Computed values

When LiZnP (F-43m) at ambient pressure is measured, the volume is 16.08 Å³/atom (diffraction).
Q: What does PET-MAD-S 1.6 (machine-learned potential) give for LiZnP in F-43m (at 12 GPa)?
A: The volume is 14 Å³/atom.